Calculations on HfZrAg8 in C2/m (+3.6% uniaxial strain along [100]) with HSE yield a theoretical bandgap of 0.00 eV.

With M06-2X, we obtain for CuAl2SbSe2 in I-4m2 a theoretical bandgap of 3.39 eV.

With MS-B86bl, we obtain for HfPd8 in I4/mmm, tetragonal a formation energy per atom of -0.46 eV/atom.

With EAM (force field), we obtain for Pt4PdNi7 in P-1, triclinic a G_VRH of 52.90 GPa, a Hill-averaged Young's modulus of 145.9 GPa, a ν (Hill average) of 0.380, a longitudinal sound speed in the polycrystalline material of 4.318 km s⁻¹, a shear sound speed (polycrystalline) of 1.903 km s⁻¹ and a Debye temperature derived from elastic moduli of 277.1 K.

Calculations on Fe2CoMn3 in P2/m (on the lattice of Fe2CoPt3) with GGA-PBEsol yield a net spin moment of 2.71 Bohr magnetons per atom.

With HSE, we obtain for TiRhPdGa in F-43m, cubic a theoretical bandgap of 0.00 eV.

Calculations on Zr2VFe3 in R-3m, rhombohedral (parallel spins) with GGA-PBEsol yield a volume of 14.0 A^3/atom.

Calculations on Hf6SnBi2 in P-62m (+3% uniaxial strain along [0001], other dimensions held) with HISS yield a N(E) within ~0.2 eV of EF of 0.296 states/eV per atom.

Calculations on CAl4Cl6O in R3m, rhombohedral with optB86b-vdW (remark: doubtful) yield a hole effective mass (harmonic mean over directions) of 1.496 mₑ.

With GGA-PBEsol, we obtain for La3LuCo4Sn2 in Amm2 a volume of 20.2 A^3/atom.

With MACE-MPA-0 (machine-learned potential), we obtain for MoPt3 in Pm-3m, cubic a G_VRH of 97.28 GPa, a Hill-averaged Young's modulus of 260.9 GPa, a second-order elastic constant C11 of 374.1 GPa, a second-order elastic constant C12 of 223.0 GPa, a second-order elastic constant C44 of 115.2 GPa and a ν (Hill average) of 0.341.

Calculations on MnW3Co8 in P-4m2, tetragonal (same cell size and shape as NbW3Co8) with HSE yield a theoretical bandgap of 0.00 eV.

With r²SCANh, we obtain for NaZn2AlSe4 in P1, triclinic a theoretical bandgap of 2.39 eV.

Calculations on Sr2GaP2O8F2 in P21/c, monoclinic ((001)-plane biaxial strain: +0.75%) with PET-OMAD-S+D3(BJ) (machine-learned potential) yield a lowest zone-center optical phonon frequency (negative if imaginary) of 62.81 cm⁻¹.

With HSE, we obtain for ZrCu4Cd in F-43m, cubic a N(E) within ~0.2 eV of EF of 0.139 states/eV per atom, a G_VRH of 62.03 GPa, a Hill-averaged Young's modulus of 159.6 GPa, a second-order elastic constant C11 of 191.5 GPa, a second-order elastic constant C12 of 91.18 GPa and a second-order elastic constant C44 of 71.49 GPa.

Calculations on GeHf6C6Sn in R3m with SevenNet-0 (machine-learned potential) (remark: without LO-TO splitting) yield an ω_max(Γ) of 588 cm⁻¹.

With PBEsol+U, we obtain for UCu2P2O10 in C2/m, monoclinic a volume of 13.1 A^3/atom.

With GGA-PBEsol, we obtain for Hf3GaC2 in P63/mmc, hexagonal a volume of 14.7 A^3/atom.

Calculations on Cd6S2Se3Te in Pm, monoclinic (+1.6% axial strain along [001] at fixed cross-section) with PBEsol+D3 yield a hole effective mass (harmonic mean over directions) of 0.175 mₑ.

Calculations on MoPd7 in I4/mmm, tetragonal ((100)-plane biaxial strain: -1.5%) with r²SCAN yield a N(E) within ~0.2 eV of EF of 0.836 states/eV per atom, a strain-induced change in total energy of 5.407 meV per atom and a ⟨σ∥⟩ (tension positive) of -3.967 GPa.

Calculations on hexagonal tungsten(VI) oxide in P6/mmm, hexagonal with PET-OMat-S (machine-learned potential) yield a volume of 15.7 A^3/atom. Experiment gives it a volume of 14.99 Å³/atom (diffraction).

Calculations on ordered Cd0.2Zn0.8O in I4/mmm, tetragonal with GGA-PBEsol yield a N(E) within ~0.2 eV of EF of 0.020 states/eV per atom.

Calculations on MeCN in Cmc21, orthorhombic (at a pressure of 3 GPa) with r²SCAN+D3(BJ) yield a volume of 8.1 A^3/atom.

With HSE, we obtain for WCo2 in C2/m (at 6 GPa) a N(E) within ~0.2 eV of EF of 0.579 states/eV per atom.